First-principles data

Experiment gives unstrained GaAs (F-43m) a volume of 22.59 Å³/atom (diffraction).
Q: What does MS2 give for WZ GaAs (+3% biaxial strain in the (0001) plane)?
A: The cell volume per atom is 24.1 Å3/atom.

Q: What does PET-OMat-S (machine-learned potential) give for rhombohedral NbTaLi₂O₆ (R3) (-2.25% biaxial strain in the (11-20) plane)?
A: The cell volume per atom is 10.6 Å3/atom.

Task: estimate the PBE result for hexagonal ordered Y₅Ge₁.₅Si₁.₅ (P-62m) (-0.75% uniaxial strain along [0001]).
Answer: cell volume per atom 24.8 Å3/atom

Experiment gives Ti (P63/mmc) a volume of 17.64 Å³/atom (diffraction).
Q: What does GFN1-xTB (tight binding) give for hexagonal Ti (P6/mmm)?
A: The cell volume per atom is 18.2 Å3/atom.

Q: What does GFN1-xTB (tight binding) give for SnGe7Si4 (Cm)?
A: The cell volume per atom is 24.1 Å3/atom.

Q: What does MACE-MPA-0 (machine-learned potential) give for monoclinic NiPt₂TiSi₄ (Pm) (+0.75% uniaxial strain along [010])?
A: The cell volume per atom is 14.6 Å3/atom.

In experiments on unstrained SrSnO3 (Pnma), the volume is 13.07 Å³/atom (diffraction).
Q: What does r2SCAN give for tetragonal SrSnO3 (I4/mcm) (+1.5% biaxial strain in the (100) plane)?
A: The cell volume per atom is 13.6 Å3/atom.

Task: estimate the MACE-MPA-0 (machine-learned potential) result for rhombohedral GaIn₄N₃As₂ (R3m) (at 5 GPa).
Answer: cell volume per atom 18.7 Å3/atom

Q: What does MACE-MPA-0 (machine-learned potential) give for monoclinic NiCo₂IrSi₄ (Pm) (remark: doubtful: it relaxed to a cell whose proportions differ from the given one's by over 8%)?
A: The cell volume per atom is 12.5 Å3/atom.

Q: What does WC give for spinel Sn₃N₄ (Fd-3m)?
A: The cell volume per atom is 13.1 Å3/atom.

Q: What does PBE give for CuSbSe2 (R3m) (at 2 GPa)?
A: The cell volume per atom is 25.6 Å3/atom.

Task: estimate the GFN1-xTB (tight binding) result for trigonal AlGa₄InAs₆ (P3m1).
Answer: cell volume per atom 23.7 Å3/atom

Q: What does LAK give for trigonal CrMo₂WN₄ (P-3m1)?
A: The cell volume per atom is 9.8 Å3/atom.

Task: estimate the PBE result for FeNi21InSi6 (F-43m).
Answer: cell volume per atom 11.9 Å3/atom

Q: What does PET-MAD-S 1.6 (machine-learned potential) give for monoclinic SnRu₂SeS₂ (Pc)?
A: The cell volume per atom is 17.9 Å3/atom.

Q: What does PBE+U give for RbLiMnO2 (C2/m)?
A: The cell volume per atom is 15.1 Å3/atom.